* ordered Sc<sub>0.5</sub>Al<sub>0.5</sub>N [R-3m]: PBEsol on HSE06 bands + spin-orbit coupling electron mobility at 300 K (mean over directions) 529.1 cm²/(V s), electron mobility at 300 K (in the basal plane) 519.5 cm²/(V s), electron mobility at 300 K (along c) 548.3 cm²/(V s), hole mobility at 300 K (mean over directions) 353.3 cm²/(V s), hole mobility at 300 K (in the basal plane) 197.7 cm²/(V s), hole mobility at 300 K (along c) 664.4 cm²/(V s)
* rocksalt NaBr [Fm-3m]: r²SCAN volume 26 Å³/atom [expt.: volume = 26.64 Å³/atom (diffraction)]
* Na2CuAsS4 [I-42m]: DFT-LDA calculated smallest direct gap 0.476 eV
* CuNi2Co3 [P4/mmm], on the lattice of PtNi2Co3: vdW-DF-cx magnetic moment 1.1 μB/atom
* chalcopyrite CuInS2 [I-42d], -1% biaxial strain in the (100) plane: B3LYP calculated smallest direct gap 1.434 eV, energy relative to the unstrained cell 1.037 meV/atom, mean in-plane stress, positive in tension -0.742 GPa [expt.: unstrained CuInS2 (chalcopyrite, I-42d): band gap = 1.5 eV (298 K)]
* Lu<sub>2</sub>RuNi<sub>3</sub> [R-3m], -1.2% biaxial strain in the (10-10) plane: r²SCAN volume 15 Å³/atom
* gamma′-GaSe [R-3m], at 3 GPa: HSE06+D3 calculated band gap 1.6 eV [expt.: GaSe (phase not stated) at ambient pressure: band gap = 2.1 eV (indirect)]
* AgAuCuPSe4 [I-4]: DFT-LDA volume 22 Å³/atom
* BeCd<sub>2</sub>Zn<sub>3</sub>Te<sub>6</sub> [P3m1]: GGA-PBEsol hole mass (harmonic mean over directions) 0.262 m_e, shear modulus (Hill average) 20.31 GPa, Young's modulus (Hill average) 53.32 GPa, elastic constant C11 76.17 GPa, elastic constant C12 32.11 GPa
* SrMgZnSi2 [I-4m2], on the lattice of SrAgZnSi2: SCAN density of states within about 0.2 eV of the Fermi level 0.175 states/eV per atom
* ZrVW [Imma]: r²SCAN formation energy -0.1 eV/atom
* V<sub>3</sub>Cr<sub>2</sub>W<sub>7</sub> [Immm], +1.2% biaxial strain in the (100) plane: HSE12s volume 14 Å³/atom
* InGa<sub>3</sub>N<sub>3</sub>Sb [P3m1]: GGA-PBEsol lowest optical phonon at the zone centre (negative if imaginary) 29.36 cm⁻¹
* ordered HgSe<sub>0.75</sub>Te<sub>0.25</sub> [R3m], -2.4% biaxial strain in the (11-20) plane: r²SCAN energy relative to the unstrained cell 7.587 meV/atom, mean in-plane stress, positive in tension -1.648 GPa
* Bi4SeTe5 [R-3m], -0.8% uniaxial strain along [1-100]: GFN1-xTB (tight binding) energy relative to the unstrained cell 0.170 meV/atom, uniaxial stress, positive in tension -0.207 GPa
* RbLiTeBr<sub>6</sub> [P312], on the lattice of RbLiTeCl6: HSE calculated smallest direct gap 3.230 eV
* NbMo [Fd-3m]: PET-OMAD-S (machine-learned potential) shear modulus (Hill average) 59.66 GPa, Young's modulus (Hill average) 163.0 GPa, elastic constant C11 320.4 GPa, elastic constant C12 143.7 GPa, elastic constant C44 45.66 GPa, Poisson's ratio (Hill average) 0.366
* BiSb<sub>3</sub>Te<sub>6</sub> [Pm]: rVV10 formation energy -0.1 eV/atom
* ScZr<sub>3</sub>C [Pm-3m]: LAK density of states within about 0.2 eV of the Fermi level 1.085 states/eV per atom
* ordered ZnGe<sub>0.5</sub>Si<sub>0.5</sub>N<sub>2</sub> [I-4]: r²SCAN volume 11 Å³/atom
* CuPt-ordered Ga2AsSb [R3m]: GGA-PBEsol (remark: without LO-TO splitting) highest zone-center phonon 249 cm-1
* Ni<sub>2</sub>PbO<sub>4</sub> [Fd-3m]: v2-sregTM magnetic moment 0.6 μB/atom
* Sc<sub>3</sub>AsS<sub>2</sub> [Immm]: GGA-PBEsol density of states within about 0.2 eV of the Fermi level 0.432 states/eV per atom, shear modulus (Hill average) 61.71 GPa, Young's modulus (Hill average) 154.2 GPa, Poisson's ratio (Hill average) 0.249, longitudinal speed of sound in a polycrystal 6.622 km/s, transverse speed of sound in a polycrystal 3.826 km/s
* Ba<sub>2</sub>FeLi [R3m]: GGA-PBEsol (remark: not the ground state) density of states within about 0.2 eV of the Fermi level 1.928 states/eV per atom, mean Fermi velocity 1.496 10⁵ m/s, spin polarisation near the Fermi level -49.30 %, largest spin moment on one atom 2.671 μB
* delafossite LaCuO<sub>2</sub>, +1.2% biaxial strain in the (0001) plane: GGA-PBEsol calculated smallest direct gap 2.309 eV
* Au<sub>2</sub>SiS<sub>3</sub> [Cmc2<sub>1</sub>]: HSE calculated smallest direct gap 2.396 eV
* ordered RbCd<sub>0.5</sub>Hg<sub>0.5</sub>Sb [P-6m2]: GGA-PBEsol formation energy -0.4 eV/atom
* Pt<sub>2</sub>CuAl [Pmmm]: GGA-PBEsol bulk modulus 220 GPa
* ordered InAs<sub>0.25</sub>Sb<sub>0.75</sub> [R3m]: GGA-PBEsol (remark: without LO-TO splitting) highest zone-center phonon 203 cm-1
* BeCd<sub>4</sub>Se<sub>5</sub> [R3m]: GGA-PBEsol elastic Debye temperature 194.2 K
* ordered Ca<sub>2</sub>Se<sub>0.5</sub>S<sub>2.5</sub> [Cm]: GGA-PBEsol static dielectric constant 28
* Cu<sub>3</sub>AsTe<sub>2</sub>Se<sub>2</sub> [C2], +3% uniaxial strain along [001]: r²SCAN lattice constant a 12.74 Å, lattice constant b 5.715 Å, lattice constant c 5.952 Å, density 5.863 g/cm³, mean distance to the nearest neighbour 2.442 Å, shortest distance from As to its first shell of neighbours 2.504 Å